DFT results

GGA-PBEsol predicts that Cu3In2AlO6 in C2/m has a volume of 12.3 Å³/atom.
PET-OMAD-S (machine-learned potential) gives Ti3V3GaGe in R3 a bulk modulus B of 137 GPa.
GGA-PBEsol gives Ga3Al2AsSb4 in Cm (biaxially strained by -3% in the (001) plane, cell otherwise fixed) an average nearest-neighbor distance of 2.525 Å, a min. As–1NN distance of 2.414 Å and a longest As–neighbour distance in the first coordination sphere of 2.465 Å.
GGA-PBE gives Ge2N2O in Cmc2_1 a crystallographic density D_x of 4.400 g/cm^3, an average nearest-neighbor distance of 1.806 Å, a cell length a of 9.435 Å, a unit-cell parameter b of 5.842 Å, a c-axis lattice parameter of 5.183 Å and a Ge-site bond length averaged over the 4 nearest neighbours of 1.833 Å. When it is measured, a = 9.312, b = 5.755, c = 5.105 Å (time-of-flight neutron diffraction, on the paper's own axes).
GGA-PBE gives hafnium(III) nitride (HfN) in P6_3/mmc a lowest zone-center optical phonon frequency (negative if imaginary) of 124.9 cm⁻¹.
SevenNet-0 (machine-learned potential) gives InAlSn4C2 in P-6m2 (remark: without LO-TO splitting) a highest Γ-point phonon frequency of 259 cm⁻¹.
MACE-MPA-0 (machine-learned potential) predicts that CoPt7Ni6 in C2/m (uniaxial [001] strain of +1%) has a volume of 13.5 Å³/atom.
MACE-MPA-0 (machine-learned potential) gives Mn3Ru3In2C2 in P4mm a bulk modulus B of 172 GPa.
GFN1-xTB (tight binding) gives Ti3VC2N2 in R-3m a lowest zone-center optical phonon frequency (negative if imaginary) of 117.5 cm⁻¹.
PBEsol+D3 gives PbGe5C6 in P3m1 (keeping the PbSi5C6 lattice) an electron effective mass of 0.40 m_e.
optB88-vdW gives LiScFe2O4 in P4/mmm (remark: doubtful: it includes the strain energy of another functional's geometry) a ΔE_f of -2.21 eV atom⁻¹.
PET-OMat-S (machine-learned potential) gives In5Sb4Bi in Cm a volume of 37.3 Å³/atom.
r²SCAN predicts that SnSiO4 in Pmma (at 3 GPa) has an electron effective mass of 0.57 m_e.
LDA predicts that CrTiMoN3 in P3m1 (remark: doubtful: it includes the strain energy of another functional's geometry) has a ΔE_f of -1.38 eV atom⁻¹.
r²SCAN predicts that SnPbGe2 in Pmm2 has an average Fermi velocity of 9.763 10⁵ m/s.
GGA-PBE predicts that a two-dimensional (2D) nanosheet of TiSeTe (remark: doubtful) has an ionization potential (IP) of 5.33 eV.